Simulation summary

We ran PBEsol on LiBeP (P4/nmm, No. 129) and found that its lattice constant a is 3.582 Å, its cell length c is 5.952 Å, its crystallographic density D_x is 2.041 g/cm3, its average nearest-neighbour interatomic distance is 2.329 Å, its shortest P nearest-neighbour distance is 2.217 Å and its largest P–ligand distance in the first coordination shell is 2.217 Å. As measured, LiBeP (P4/nmm) has a = 3.617, c = 6.032 Å (anti-PbFCl type) and a density of 1.98 g/cm³ (anti-PbFCl type).

We ran optB86b-vdW on Sc6AlGaSi4 (C2/m) and found that its density of states within about 0.4 eV of the Fermi energy is 0.566 states/eV per atom.

We ran r²SCAN on Pb3Si11 (I-4m2) and found that its crystallographic density D_x is 4.655 g/cm3, its average nearest-neighbour interatomic distance is 2.440 Å, its lattice constant a is 4.038 Å, its cell length c is 40.70 Å and its mean distance d_avg of the 4 nearest atoms from the Pb site is 2.622 Å.

We ran SevenNet-l3i5 (machine-learned potential) on Ru2PdAl3 (Cmmm, No. 65) and found that its lowest q = 0 optical phonon frequency ν_opt (minus sign if imaginary) is 88.30 1/cm.

We ran PET-OMAD-S (machine-learned potential) on NaAgC2N2 (R-3m, No. 166) and found that its volume is 17.2 Å3/atom. When NaAgC2N2 (C2/c) is measured, the volume is 17.61 Å³/atom (diffraction).

When YNiB2 (Amm2, No. 38) (+2.25% axial strain in the [100] direction) is calculated with HSEsol (remark: without LO-TO splitting), the highest phonon wavenumber at q = 0 (without LO–TO splitting) is 1034 1/cm.

When wurtzite ZnS (P63mc) is calculated with PET-OMAD-S+D3(BJ) (machine-learned potential), the volume is 18.7 Å3/atom. Experiment gives it a volume of 19.81 Å³/atom (diffraction).

When MgZnSeS (P1, No. 1) (+2.4% biaxial strain parallel to (001)) is calculated with r²SCAN, the static dielectric constant is 9.4.